1. TeSe3O8 (space group Ama2), -1% strain applied along the [010] axis: PET-OMat-S+D3(BJ) (machine-learned potential) cell volume per atom 15.2 Å³ per atom
2. RuRh4Al5 (space group P4/m): MACE-MPA-0 (machine-learned potential) cell volume per atom 13.5 Å³ per atom
3. Sc3InN4 (space group I4/mmm): PBEsol cell volume per atom 11.6 Å³ per atom
4. RbPS2 (space group Cc): optPBE-vdW cell volume per atom 30.5 Å³ per atom
5. ZrSnBr8 (space group P2): optB88-vdW cell volume per atom 32.5 Å³ per atom
6. Cu2InGaS4 (space group I-4): WC cell volume per atom 19.9 Å³ per atom
7. δ-Al3Ni2 (space group P-3m1), -3% uniaxial strain along [11-20]: HISS cell volume per atom 13.1 Å³ per atom
8. SnMoS4 (space group Cm), (100) biaxial strain, ε = +3%: rVV10 cell volume per atom 22.3 Å³ per atom
9. MgMn4Sn (space group F-43m): OFR2 cell volume per atom 13.0 Å³ per atom
10. RhNiP (space group P4/nmm): PET-OMat-S (machine-learned potential) cell volume per atom 12.1 Å³ per atom
11. Sr2Ca3Bi2O2 (space group P-4m2): optB86b-vdW cell volume per atom 25.9 Å³ per atom
12. RbCl (space group P63/mmc): BLYP cell volume per atom 39.7 Å³ per atom [measured: RbCl (Fm-3m): volume = 35.60 Å³/atom (diffraction)]